At the r²SCAN level, rhombohedral CdIn4As4Se [R3m] shows a B0 of 56 GPa. At the r2SCAN+U level, Ag2ZnMnO4 [P2/c] shows a B0 of 145 GPa. When GeTe (R3m) is measured, the bulk modulus is 36.7 GPa (resonant ultrasound spectroscopy at room temperature). According to r²SCAN, GeTe [Pnma] has a B0 of 20 GPa. At the r2SCAN+rVV10 level, monoclinic Zn4(P2S6)3 [C2/m] shows a B0 of 19 GPa. At the r²SCAN level, Sr3Ac2Ge4 [P21/c] shows a B0 of 43 GPa. At the r2SCAN+rVV10 level, monoclinic Cs2TeSe3 [P21/c] shows a B0 of 11 GPa. According to r²SCAN, orthorhombic Ta4AlC2 [Cmcm] has a B0 of 240 GPa. According to r²SCAN, monoclinic V2Cr2C3 [C2/m] has a B0 of 200 GPa. At the r²SCAN level, hexagonal CsLuS2 [P63/mmc] shows a B0 of 47 GPa. At the r²SCAN level, monoclinic Nb2Te4O13 [Pc] shows a B0 of 45 GPa. According to r2SCAN+rVV10, tetragonal Sr2OTe [P4/nmm] has a B0 of 49 GPa. According to GGA-PBEsol, LiZr3In4 [I4/mmm] has a B0 of 90 GPa. In experiments on Ge3N4 (P63/m), the bulk modulus is 218 GPa (β). According to r²SCAN, phenacite-type Ge3N4 has a B0 of 199 GPa. At the r²SCAN level, orthorhombic MgZn2O3 [Imm2] shows a B0 of 141 GPa. At the r2SCAN+rVV10 level, tetragonal Cu2BeSiTe4 [I-4] shows a B0 of 62 GPa. At the r²SCAN level, monoclinic ZrNbTe4 [C2/m] shows a B0 of 21 GPa. According to r²SCAN, hexagonal Ba2Zn3Al [P-6m2] has a B0 of 33 GPa. At the r²SCAN level, orthorhombic CaLaCu4 [Immm] shows a B0 of 65 GPa. At the r2SCAN+rVV10 level, triclinic CsSnS3 [P-1] shows a B0 of 19 GPa. According to r²SCAN, tetragonal HfNiAg [I4mm] has a B0 of 146 GPa. According to r²SCAN, orthorhombic CaPtZn2 [Pnma] has a B0 of 86 GPa. At the r²SCAN level, monoclinic Mn4PdS8 [C2/m] shows a B0 of 55 GPa. At the r2SCAN+rVV10 level, rhombohedral YOF shows a B0 of 151 GPa. According to r²SCAN, orthorhombic RbLiO [Pnma] has a B0 of 34 GPa.